{"formula": "MoZrN2", "sg": "P-6m2", "xc": "MACE-MPA-0 (machine-learned potential)", "lowest optical phonon at the zone centre (negative if imaginary) [cm⁻¹]": 56.09}
{"formula": "NiRu2Mo", "sg": "P-6m2", "xc": "DFT (PBEsol)", "volume [Å³/atom]": 13.2}
{"formula": "NbFeMn2O6", "sg": "R3", "xc": "DFT (PBEsol)", "remark": "not the ground state", "density of states within about 0.2 eV of the Fermi level [states/eV per atom]": 0.415, "spin polarisation near the Fermi level [%]": -81.37, "largest spin moment on one atom [μB]": 3.997}
{"formula": "ordered TiSi0.5Ge0.5", "sg": "P-6m2", "case": "-1.6% biaxial strain in the (0001) plane", "xc": "DFT (PBEsol)", "lowest optical phonon at the zone centre (negative if imaginary) [cm⁻¹]": 174.4}
{"formula": "Hf2ScLaO7", "sg": "C2", "case": "+0.8% uniaxial strain along [010]", "xc": "DFT (PBEsol)", "mean electron mass [m_e]": 0.51}
{"formula": "VTaN2", "sg": "P3m1", "xc": "PET-OMat-S (machine-learned potential)", "remark": "doubtful: it relaxed to a cell whose proportions differ from the given one's by over 8%", "bulk modulus [GPa]": 221}
{"formula": "GaNO4", "sg": "I-4", "xc": "DFT (PBEsol)", "static permittivity": 6.7}
{"formula": "LiCaP", "sg": "P-62m", "case": "+2% biaxial strain in the (0001) plane, other dimensions held", "xc": "DFT (PBEsol)", "mean distance to the nearest neighbour [Å]": 2.769, "shortest distance from Li to its first shell of neighbours [Å]": 2.641, "longest distance from Li to its first shell of neighbours [Å]": 3.289}
{"formula": "ordered Zr0.5Ti0.5CoAs", "sg": "P-4m2", "xc": "DFT-LDA", "bulk modulus [GPa]": 184}
{"formula": "CaNa2NI", "sg": "P4/mmm", "xc": "PET-MAD-S 1.6 (machine-learned potential)", "energy of formation [eV/atom]": -0.81}
{"formula": "half-Heusler CoZrSb", "xc": "DFT (PBE)", "hole mass (harmonic mean over directions) [m_e]": 1.255}
{"formula": "C49 HfSi2", "xc": "optB88-vdW", "remark": "doubtful: it includes the strain energy of another functional's geometry", "energy of formation [eV/atom]": -0.47}
{"formula": "CuZr", "sg": "R-3m", "xc": "DFT (PBE)", "remark": "doubtful: it includes the strain energy of another functional's geometry", "energy relative to the Cm structure [meV/atom]": 311.6}
{"formula": "VTiS4", "case": "nanosheet, on the lattice of HfVS4", "xc": "DFT (PBEsol)", "density of states within about 0.2 eV of the Fermi level [states/eV per atom]": 0.555, "spin polarisation near the Fermi level [%]": 92.21, "largest spin moment on one atom [μB]": 0.971}
{"formula": "Co2NiSi6", "sg": "Cmmm", "xc": "MACE-MPA-0 (machine-learned potential)", "volume [Å³/atom]": 13.1}
{"formula": "TaYO4", "sg": "P-4m2", "case": "at 3 GPa", "xc": "r2SCAN+SOC", "calculated smallest direct gap [eV]": 3.339, "experimental value": "TaYO4 (C2/c) at ambient pressure: optical gap 5.0 eV (single crystal, absorption edge from Tauc plots of polarized transmittance)"}
{"formula": "AlGa5P3Sb3", "sg": "R3", "xc": "revPBE", "remark": "doubtful: it includes the strain energy of another functional's geometry", "energy of formation [eV/atom]": -0.20}
{"formula": "Pd2CoMn", "sg": "Pmmm", "case": "-1.2% biaxial strain in the (100) plane", "xc": "DFT (PBEsol)", "density of states within about 0.2 eV of the Fermi level [states/eV per atom]": 0.862, "mean Fermi velocity [10⁵ m/s]": 2.933, "spin polarisation near the Fermi level [%]": -62.31, "largest spin moment on one atom [μB]": 3.711}
{"formula": "GaB2N2P", "sg": "P3m1", "case": "on the lattice of AlB2N2P", "xc": "r2SCAN meta-GGA", "hole mass (harmonic mean over directions) [m_e]": 0.368, "shear modulus (Hill average) [GPa]": 136.3, "Young's modulus (Hill average) [GPa]": 344.6, "elastic constant C11 [GPa]": 399.6, "elastic constant C12 [GPa]": 188.8}
{"formula": "ordered Mg0.5Zn0.5Se", "sg": "P3m1", "xc": "PET-OMat-S+D3(BJ) (machine-learned potential)", "volume [Å³/atom]": 24.3}
{"formula": "InGaO3", "sg": "R32", "case": "-1.5% biaxial strain in the (11-20) plane, other dimensions held", "xc": "DFT (PBE)", "energy relative to the unstrained cell [meV/atom]": 6.861, "mean in-plane stress, positive in tension [GPa]": -6.060}
{"formula": "ordered Ga0.75Al0.25P0.5As0.5", "sg": "Cm", "xc": "r2SCAN+D4", "remark": "without LO-TO splitting", "top optical phonon [cm-1]": 439}
{"formula": "rock-salt NaBr", "sg": "Fm-3m", "case": "+2.4% biaxial strain in the (001) plane", "xc": "PBE+D3(BJ)", "energy relative to the unstrained cell [meV/atom]": 4.726, "mean in-plane stress, positive in tension [GPa]": 1.171}
{"formula": "ordered Zr0.5Ti0.5O2", "sg": "I-4m2", "case": "+3% uniaxial strain along [001]", "xc": "DFT (PBE)", "mean transverse strain [%]": -0.961}
{"formula": "delta-WN", "sg": "P-6m2", "xc": "DFT (PBEsol)", "density of states within about 0.2 eV of the Fermi level [states/eV per atom]": 0.490, "mean Fermi velocity [10⁵ m/s]": 7.344}
{"formula": "PbZn2Sb", "sg": "Pm", "xc": "MACE-MPA-0 (machine-learned potential)", "remark": "doubtful", "bulk modulus [GPa]": 48}
{"formula": "bismoclite (BiOCl)", "xc": "HSE06@PBE", "calculated band gap [eV]": 3.60, "experimental value": "band gap 3.2 eV (indirect)"}
{"formula": "monoclinic ZrO2", "sg": "P21/c", "xc": "DFT (PBE)", "mean electron mass [m_e]": 1.67}
{"formula": "ordered AlAs0.5Sb0.5", "sg": "P3m1", "case": "+4.5% uniaxial strain along [1-100]", "xc": "DFT (PBE)", "remark": "without LO-TO splitting", "top optical phonon [cm-1]": 339}
{"formula": "ordered In0.5Ga0.5Se", "case": "nanosheet, +1% uniaxial strain along a shortest lattice vector", "xc": "PET-OMat-S+D3(BJ) (machine-learned potential)", "energy relative to the unstrained cell [meV/atom]": 0.530, "uniaxial stress, positive in tension [N/m]": 0.520}
{"formula": "Ni3CoSi8", "sg": "C2/m", "case": "-2% biaxial strain in the (100) plane", "xc": "DFT (PBEsol)", "longest distance from Ni to its first shell of neighbours [Å]": 2.351, "strain normal to the (100) plane [%]": 1.346}
{"formula": "AgBi2", "sg": "I4/mmm", "xc": "WC", "density of states within about 0.2 eV of the Fermi level [states/eV per atom]": 0.522, "mean Fermi velocity [10⁵ m/s]": 9.252}